## BiAlS3 in P21/m, #11
r2SCAN0 results
calculated smallest valence-to-conduction band gap at the same k-point: 2.959 eV

## Tl2H2I3Br in Fmm2, #42, (001) in-plane biaxial strain of -0.5%
HISS results
calculated smallest valence-to-conduction band gap at the same k-point: 2.910 eV
ΔE vs. the undeformed cell: 0.132 meV per atom
average in-plane stress (σxx + σyy)/2 (tensile > 0): -0.129 GPa

## CsCu2BiCl6 in R-3, #148, under uniaxial strain of -2% in the [0001] direction
RS-DDH results
calculated smallest valence-to-conduction band gap at the same k-point: 4.620 eV

## Mg5ZnS2Te4 in P3m1, #156
HSEsol results
calculated smallest valence-to-conduction band gap at the same k-point: 2.448 eV

## Ba4S3O in C2/m, #12, keeping the Ra4S3O lattice
PBEsol results
calculated smallest valence-to-conduction band gap at the same k-point: 2.112 eV

## RbMgSb in P4/nmm, at 1 GPa
DD-PBE0 results
calculated smallest valence-to-conduction band gap at the same k-point: 1.922 eV

## MgZn4S5 in I-4m2, #119
PBEsol results
calculated smallest valence-to-conduction band gap at the same k-point: 2.245 eV

## MgSiO3 in C2/m, +2.4% biaxial strain in the (001) plane, other dimensions held
DD-RSH-CAM results
calculated smallest valence-to-conduction band gap at the same k-point: 8.710 eV
observed: unstrained MgSiO3 (enstatite, Pbca): band gap = 8.8 eV (300 K, normal-incidence specular reflectance)

## cristobalite-type aluminium phosphate in I-4, #82, under uniaxial strain of +2.25% in the [100] direction, other dimensions fixed
N12-SX results
calculated smallest valence-to-conduction band gap at the same k-point: 7.599 eV
ΔE vs. the undeformed cell: 1.591 meV per atom
applied uniaxial stress (σ > 0 for tension): 1.859 GPa

## Ca2AuP in R3m, #160
TASK results
calculated smallest valence-to-conduction band gap at the same k-point: 1.284 eV

## CuAl3P2S2 in P-4m2, #115
HSE06 results
calculated smallest valence-to-conduction band gap at the same k-point: 2.286 eV
hole effective mass (harmonic mean over directions): 0.622 m_0

## In2Al2P3As in R3m, +2% uniaxial strain along [0001]
HSE06 results
calculated smallest valence-to-conduction band gap at the same k-point: 1.558 eV

## pyrite-type silicon dioxide, at p = 3 GPa
vdW-DF3-opt1 results
calculated smallest valence-to-conduction band gap at the same k-point: 4.464 eV
observed: SiO2 (P42/mnm) at ambient pressure: optical gap = 8.75 eV (single crystal, 290 K, optical absorption threshold)

## ZnMg3S3Se in R3m, #160, (11-20) in-plane biaxial strain of +1%
HSE06 results
calculated smallest valence-to-conduction band gap at the same k-point: 3.198 eV

## NiAs-type barium monoxide
PBEsol results
calculated smallest valence-to-conduction band gap at the same k-point: 2.441 eV
observed: BaO (NaCl type, Fm-3m): smallest direct gap = 3.98 eV (single crystal, 2 K, direct gap at X point)

## LiNb3O8 in Cm
r2SCAN results
calculated smallest valence-to-conduction band gap at the same k-point: 2.818 eV
observed: LiNb3O8 (P21/c): band gap = 3.76 eV (powder, diffuse reflectance)